{"compound": "EuGe2-type CaSi2", "space_group": "No. 164", "method": "vdW-DF-cx", "volume [Å³/atom]": 21, "observed": "volume = 22.25 Å³/atom (diffraction)"}
{"compound": "Ti7Sn3O20", "space_group": "No. 65", "method": "r2SCAN meta-GGA", "density [g/cm³]": 5.13, "energy above competing phases [meV/atom]": 37, "cohesive energy [eV/atom]": 6.14}
{"compound": "Sr2Cu3O4Cl2", "space_group": "I4/mmm", "method": "r2SCAN meta-GGA", "density [g/cm³]": 4.40, "energy above competing phases [meV/atom]": 23, "cohesive energy [eV/atom]": 4.43}
{"compound": "rutile TiO2", "method": "BSE on r²SCAN", "linear dichroism of the O K edge [Mb]": 1.12, "depth of the O K edge's first peak under the conduction band by the Bethe-Salpeter equation [eV]": 0.3}
{"compound": "LaGaTeO6", "space_group": "No. 163", "method": "r2SCAN meta-GGA", "volume [Å³/atom]": 13}
{"compound": "CaTi(BO3)2", "space_group": "R-3", "method": "r2SCAN meta-GGA", "calculated Kane energy of the transition across the least direct gap [eV]": 0.28}
{"compound": "Fe8Pt", "space_group": "I4/mmm", "method": "DFT (PBEsol)", "mean spin polarisation of a current that phonons alone scatter [%]": 73, "largest spin polarisation along any direction of a current that phonons alone scatter [%]": 75, "size of the mean spin polarisation of a current that phonons alone scatter [%]": 73, "phonon-limited resistivity at 300 K along the best direction [μΩ cm]": 9.09}
{"compound": "(103) La3Cu4As4O2 surface", "space_group": "No. 139", "method": "r2SCAN meta-GGA", "work function [eV]": 4.6}
{"compound": "Zr5Pb3O", "space_group": "P63/mcm", "method": "r2SCAN meta-GGA", "formation energy [eV/atom]": -0.9}
{"compound": "Zr3BiN", "space_group": "Cmcm", "method": "r2SCAN meta-GGA", "density [g/cm³]": 8.69, "energy above competing phases [meV/atom]": 18, "cohesive energy [eV/atom]": 5.84, "states at Fermi level [per eV per atom]": 0.54}
{"compound": "rock-salt SrO", "space_group": "Fm-3m", "method": "r²SCANh", "electronic permittivity": 3.39, "lowest optical vibration at Γ [cm⁻¹]": 218, "highest vibration at Γ, with the longitudinal shift [cm⁻¹]": 478, "observed": "electronic permittivity = 3.31 (NaCl type)"}
{"compound": "Mg2SnSiAs4", "space_group": "No. 82", "method": "strained cells' levels (r²SCAN, without spin-orbit coupling)", "electrons' deformation potential [eV]": 4.4}
{"compound": "YHfN2", "space_group": "No. 166", "method": "the Boltzmann equation for a metal (on r²SCAN's electron-phonon coupling, with PBEsol's spin-orbit correction)", "mean free path of electrons at 300 K [nm]": 9.8, "phonon-limited resistivity at 300 K [μΩ cm]": 12.51, "resistivity at 300 K of a square wire 8 nm wide in r2SCAN, with any correction for spin-orbit coupling [μΩ cm]": 26.6, "Drude lifetime of the electrons at 300 K in r2SCAN, with any correction for spin-orbit coupling [fs]": 9.5, "ratio of the highest to the lowest resistivity by direction in r2SCAN, with any correction for spin-orbit coupling": 1.14, "phonon-limited resistivity at 300 K along the best direction in r2SCAN, with any correction for spin-orbit coupling [μΩ cm]": 11.50}
{"compound": "CdIn10S16", "space_group": "No. 115", "system": "nonmagnetic calculation", "method": "r2SCAN meta-GGA", "bulk modulus [GPa]": 61}
{"compound": "hawleyite (CdS)", "method": "HSE06 hybrid DFT", "lattice thermal conductivity in its best direction at 300 K by the Boltzmann equation in HSE06 [W/(m K)]": 18.83}
{"compound": "Fe3P", "space_group": "No. 225", "method": "r2SCAN meta-GGA", "formation energy [eV/atom]": -0.1, "observed": "Fe3P (I-4): formation enthalpy = -164 kJ/mol (298 K)"}
{"compound": "ZrPd2", "space_group": "Immm", "method": "r²SCAN+rVV10", "shear modulus [GPa]": 39, "Young's modulus [GPa]": 107}
{"compound": "In2Te2S", "space_group": "No. 9", "method": "r²SCAN+rVV10", "lattice thermal conductivity along a at 300 K by the Boltzmann equation in r2SCAN [W/(m K)]": 2.55, "lattice thermal conductivity along b at 300 K by the Boltzmann equation in r2SCAN [W/(m K)]": 1.64, "lattice thermal conductivity along c at 300 K by the Boltzmann equation in r2SCAN [W/(m K)]": 2.62, "free path beyond which half of the heat is carried at 300 K by the Boltzmann equation in r2SCAN [nm]": 58.5, "mean lattice thermal conductivity with one isotope of each element at 300 K by the Boltzmann equation in r2SCAN [W/(m K)]": 2.21, "share of the heat-carrying phonons' scattering that is by four-phonon collisions at 300 K by the Boltzmann equation in r2SCAN [%]": 14.8}
{"compound": "Ba4Nb2O9", "space_group": "No. 174", "system": "temperature: 300", "method": "r2SCAN meta-GGA", "lattice thermal conductivity in its best direction at 300 K by the Boltzmann equation in r2SCAN [W/(m K)]": 1.31, "mean lattice thermal conductivity with one isotope of each element at 300 K by the Boltzmann equation in r2SCAN [W/(m K)]": 1.32, "share of the heat-carrying phonons' scattering that is by four-phonon collisions at 300 K by the Boltzmann equation in r2SCAN [%]": 11.1, "free path beyond which half of the heat is carried at 300 K by the Boltzmann equation in r2SCAN [nm]": 39.5, "lattice thermal conductivity along a at 300 K by the Boltzmann equation in r2SCAN [W/(m K)]": 1.31, "lattice thermal conductivity along b at 300 K by the Boltzmann equation in r2SCAN [W/(m K)]": 1.31}
{"compound": "MgZn3Te4", "space_group": "No. 121", "method": "r²SCANh", "net magnetic moment [μB/atom]": 0.0}
{"compound": "Ni4Pd5", "space_group": "Immm", "system": "(011) surface", "method": "r²SCAN+rVV10", "surface energy [J/m2]": 1.8}
{"compound": "Zr2Mo2C3", "space_group": "No. 166", "method": "r2SCAN meta-GGA", "density [g/cm³]": 7.64, "energy above competing phases [meV/atom]": 73, "cohesive energy [eV/atom]": 7.05, "states at Fermi level [per eV per atom]": 0.44}
{"compound": "Ag2CdSiTe3Se", "space_group": "No. 8", "method": "r²SCAN+rVV10", "bulk modulus [GPa]": 47}
{"compound": "Sc2Al", "space_group": "No. 194", "method": "r2SCAN meta-GGA", "remark": "the magnetic order is undecided", "largest atomic moment [μB]": 0.32, "magnetisation [T]": 0.14, "size of the spin polarisation at Fermi level [%]": 53, "lead of parallel spins over the best other order [meV per magnetic atom]": 4}
{"compound": "AgZn3", "space_group": "No. 194", "method": "r2SCAN meta-GGA", "volume [Å³/atom]": 15}
{"compound": "Fe3Co4Si", "space_group": "No. 139", "method": "r2SCAN meta-GGA", "ratio of the second-greatest to the greatest of the three principal plasma energies": 1, "share of sunlight that a flat surface absorbs [%]": 41, "transmittance of daylight through a film 200 nm thick [%]": 0.00, "plasmonic quality −ε1/ε2 at 555 nm": 0.00, "reflectance at 555 nm [%]": 52, "contrast of the reflectance between polarisations at 555 nm [points]": 3}
{"compound": "Er5Rh2O12", "space_group": "No. 12", "method": "r2SCAN meta-GGA", "volume [Å³/atom]": 13}
{"compound": "Cu2ZrSe3", "space_group": "C2/m", "system": "wavelength: 940, thickness: 600, diameter: 5, bias: 1.2, gap: HSE06, bands: hse06, shift: -0.08", "method": "a photodiode's simulation (drift-diffusion from r²SCAN+rVV10 and HSE06, with an input set by hand)", "remark": "with an input set by hand", "photodiode bandwidth [GHz]": 16.74, "quantum efficiency at 940 nm [%]": 82, "bandwidth-efficiency product [GHz]": 13.71, "saturation current density [A/cm²]": 6706.0}
{"compound": "(210) perovskite SrFeO3 surface", "method": "r2SCAN meta-GGA", "work function [eV]": 4.2}
{"compound": "(100) TaTc surface", "space_group": "No. 221", "method": "r2SCAN meta-GGA", "work function [eV]": 3.1}
{"compound": "NaInCl3", "space_group": "P21", "system": "(010) surface", "method": "r2SCAN meta-GGA", "surface energy [J/m2]": 0.2}
{"compound": "Cs2Li2TiO4", "space_group": "No. 2", "method": "r²SCAN+rVV10", "calculated band gap [eV]": 4.7}